First-principles data

* hexagonal Sn₄Co₇ in P-6m2: PBEsol DOS near E_F (about ±0.4 eV) 1.365 states/eV per atom, spin polarisation in the vicinity of the Fermi level -50.51 %, maximum site-projected spin moment 1.210 μ_B
* monoclinic NbTaTiN₃ in C2/c: PBE DOS near E_F (about ±0.4 eV) 0.407 states/eV per atom, E − E(Imm2 ordering) -6.861 meV atom⁻¹
* tetragonal Co₃Mn in P4/mmm: PBE DOS near E_F (about ±0.4 eV) 1.741 states/eV per atom, maximum site-projected spin moment 2.130 μ_B [measured: Co0.75Mn0.25 (alloy, Fm-3m): ordered moment 0.6 μB (for Co, average moment)]
* tetragonal iron in I4/mmm: LDA (remark: doubtful) DOS near E_F (about ±0.4 eV) 1.590 states/eV per atom, maximum site-projected spin moment 0.000 μ_B [measured: Fe (γ (fcc), Fm-3m): ordered moment 0.7 μB (for Fe, approximate, metastable γ-Fe at low temperature)]
* lacunar spinel GaV₄Se₈ in F-43m: r2SCAN DOS near E_F (about ±0.4 eV) 0.412 states/eV per atom, spin polarisation in the vicinity of the Fermi level 21.58 %, maximum site-projected spin moment 1.401 μ_B
* tetragonal In₂Pd₈Se in P4/mmm: LDA DOS near E_F (about ±0.4 eV) 0.357 states/eV per atom
* orthorhombic vanadium dioxide in Pmc2₁: LDA (remark: not the ground state) DOS near E_F (about ±0.4 eV) 0.886 states/eV per atom, maximum site-projected spin moment 0.754 μ_B
* monoclinic TiNb₃O₈ in P2/m, uniaxial [001] strain of +1.5%, laterally clamped: LDA DOS near E_F (about ±0.4 eV) 0.459 states/eV per atom
* tetragonal Te₂MoO₉ in P4/mmm, fixed W₂MoO₉ cell: LDA DOS near E_F (about ±0.4 eV) 0.163 states/eV per atom
* tetragonal Fe₃SSe₂ in P4/nmm, (001) plane strained biaxially by +0.8%: LDA DOS near E_F (about ±0.4 eV) 0.708 states/eV per atom, maximum site-projected spin moment 0.000 μ_B
* Zr3NbO8 in Pmm2: LDA (remark: doubtful) DOS near E_F (about ±0.4 eV) 0.306 states/eV per atom
* hexagonal TaScSbP in P-6m2, uniaxial strain ∥ [0001]: -1.2%: PBEsol DOS near E_F (about ±0.4 eV) 0.446 states/eV per atom, strain energy 0.736 meV atom⁻¹, uniaxial tensile stress (negative in compression) -1.208 GPa